Calculations on HgCu<sub>3</sub>S<sub>3</sub>Te (P3m1, no. 156) with GGA-PBEsol yield a formation energy of -0.1 eV atom⁻¹.
With r2SCAN meta-GGA, we obtain for B2 IrAl (Pm-3m) a K<sub>0</sub> of 252 GPa.
Calculations on Li3AgLu4Se8 (P-3m1) with r2SCAN meta-GGA yield an elastic tensor component C<sub>33</sub> of 89.53 GPa, an elastic tensor component C<sub>44</sub> of 16.80 GPa, a Hill-averaged Poisson ratio of 0.272, a polycrystalline P-wave velocity of 3.575 km/s, a S-wave velocity of the polycrystalline material of 2.002 km/s and a Debye characteristic temperature from elastic data of 234.4 K.
Calculations on In<sub>3</sub>Ga<sub>3</sub>PSb<sub>5</sub> (Pm, no. 6) with r2SCAN meta-GGA yield a shortest Ga nearest-neighbour distance of 2.618 Å and a maximum first-shell bond length around gallium of 2.695 Å.
Calculations on ReW2S2Se4 (P3m1) with r²SCAN+rVV10 yield a formation energy of -0.5 eV atom⁻¹.
Calculations on MnCo<sub>7</sub> (Fm-3m, no. 225) ((110) plane strained biaxially by +1%) with SevenNet-l3i5 (machine-learned potential) yield a cell volume per atom of 11 A^3/atom.
Calculations on Sn<sub>2</sub>Zr<sub>2</sub>S<sub>7</sub>Se (P3m1, no. 156) with r²SCAN+D3(BJ) yield a threshold energy for strong absorption (10 per micrometer) of 1.939 eV, a reflectivity at 589 nm of 34.66 %, an index of refraction at 589 nm of 3.646, an extinction coefficient at 589 nm of 0.858, an index of refraction at 193 nm of 2.242 and an extinction coefficient at 193 nm of 2.152.
Calculations on Zn<sub>5</sub>CdS<sub>2</sub>Se<sub>4</sub> (P1, no. 1) with r2SCAN meta-GGA yield a cell volume per atom of 23 A^3/atom.
With r²SCAN+rVV10, we obtain for ordered Ge<sub>0.5</sub>Si<sub>0.5</sub>C (R3m, no. 160) (under 3 GPa pressure) a cell volume per atom of 12 A^3/atom.
With PET-OMat-S (machine-learned potential), we obtain for Ba2Ag2Pd2Sb3 (I-4m2) (remark: without LO-TO splitting) an ω<sub>max</sub>(Γ) of 181 cm⁻¹.
With MACE-MPA-0 (machine-learned potential), we obtain for La2MnZnAs2S2 (P-4m2) (-0.5% biaxial strain in the (100) plane) a ΔE vs. the undeformed cell of 0.280 meV atom⁻¹ and an average in-plane stress (tensile positive) of -0.392 GPa.
Calculations on NbRh (Pmma, no. 51) with r2SCAN meta-GGA yield a formation energy of -0.5 eV atom⁻¹.
With r²SCAN+rVV10, we obtain for Sc2Bi2Sb2Se9 (Cm) a calculated direct band gap of 1.092 eV.
Calculations on Ti<sub>2</sub>As (Pnma, no. 62) (lattice parameters set to Ti<sub>2</sub>P values) with r2SCAN meta-GGA yield a near-Fermi-level density of states (DOS, window half-width ≈ 0.4 eV) of 0.708 states/eV per atom.
Calculations on Ge2ZrSnO6 (P4/mmm) with MACE-MPA-0 (machine-learned potential) yield a cell volume per atom of 14 A^3/atom.
With GGA-PBEsol, we obtain for Hf2CoSi2 (C2/m) a cell volume per atom of 15 A^3/atom.
With r²SCAN+rVV10, we obtain for MoPt<sub>2</sub>S<sub>6</sub> (C2/m, no. 12) (lattice parameters set to MoPt<sub>2</sub>Se<sub>6</sub> values) a ⟨d<sub>NN</sub>⟩ of 2.436 Å and an average distance from the S site to its 3 nearest neighbors of 2.457 Å.
With DFT-LDA, we obtain for V4Cd5O12 (C2/c) (on the lattice of V4Mn5O12) a total magnetic moment per atom of 0.3 μB/atom.
With GGA-PBEsol, we obtain for Rb3CrS4 (I-43m) a near-Fermi-level density of states (DOS, window half-width ≈ 0.2 eV) of 0.531 states/eV per atom, a spin polarization around the Fermi energy of 99.92 % and a maximum spin magnetic moment on a single atom of 0.977 Bohr magnetons.
Calculations on RbCaVI<sub>2</sub>Cl<sub>4</sub> (C2, no. 5) (FM state) with DFT-LDA yield a calculated bandgap of 0.0 eV.
Calculations on Ne (neon) (Fm-3m, no. 225) with HISS yield a calculated direct band gap of 16.07 eV. In experiments on Ne (Fm-3m), the band gap is 21.58 eV (at an unstated temperature, by optical transmission, on a film).
With GGA-PBEsol, we obtain for ordered Hf<sub>0.5</sub>Zr<sub>0.5</sub>N (C2/m, no. 12) a near-Fermi-level density of states (DOS, window half-width ≈ 0.4 eV) of 0.310 states/eV per atom.
Calculations on C16H11ClO (P1) (-0.5% biaxial strain in the (001) plane) with rVV10 (remark: doubtful) yield a m<sub>e</sub>* of 6.27 m₀.
Calculations on CaCuOSe (P4/nmm, no. 129) (lattice parameters set to CaCuOTe values) with GGA-PBEsol (remark: doubtful) yield a near-Fermi-level density of states (DOS, window half-width ≈ 0.2 eV) of 0.925 states/eV per atom.